Compound; Space group; Case; Theory; Result; expt.
C15 LaNi2; Fd-3m; -3% (001) biaxial strain; PBE; "density of states within about 0.2 eV of the Fermi level 0.581 states/eV per atom; energy relative to the unstrained cell 11.46 meV/atom; mean in-plane stress, positive in tension -4.074 GPa"; -
Ta6NbC7; Immm; -0.5% (001) biaxial strain; PBEsol; "density of states within about 0.4 eV of the Fermi level 0.315 states/eV per atom; energy relative to the unstrained cell 1.262 meV/atom; mean in-plane stress, positive in tension -3.643 GPa"; -
AgTaO3; Pm-3m; -; PET-OMat-S (machine-learned potential); volume 12.8 Å³/atom; AgTaO3 (R3c): volume = 12.10 Å³/atom (diffraction)
AlMoCo6; P-6m2; +0.8% (11-20) biaxial strain; PBE; "lattice constant a 5.102 Å; lattice constant c 4.132 Å; density 8.560 g/cm³; mean distance to the nearest neighbour 2.495 Å; shortest distance from Mo to its first shell of neighbours 2.523 Å; longest distance from Mo to its first shell of neighbours 2.563 Å"; -